Formula  Space group  System  Method  Remark  Result  experimental value
rutile niobium dioxide  -  -  LDA  -  volume 11.7 Å3/atom  NbO2 (I41/a): volume = 11.71 Å³/atom (diffraction)
SnGeO4  P2/c  -1.2% biaxial strain in the (100) plane  r2SCAN  without LO-TO splitting  maximum zone-center phonon frequency (no LO-TO splitting) 803 1/cm  -
beta-AlGaO₃  -  -1% (001) biaxial strain  AM05  -  calculated Eg 3.35 eV  AlGaO3 (alloy, R-3c): band gap = 6.45 eV (film, XPS energy-loss onset)
HfSnSi₂O₈  Imm2  -  PBEsol  -  calculated direct gap Eg,dir 2.852 eV  -
NbTiGe₂Si₂  C2  -  PBE  -  near-Fermi-level density of states (DOS, window half-width ≈ 0.2 eV) 0.295 states/eV per atom  -
Hf4Se3S5  P3m1  -  PBEsol+D3(BJ)  -  configurational energy relative to the ordered Cm structure containing 58% unlike pairs -1.791 meV per atom  -
CSi3  P3m1  -  PBEsol  -  bulk modulus B 108 GPa  -
lanarkite (Pb₂SO₅)  -  -  PBEsol  -  effective mass of electrons 0.57 m0  -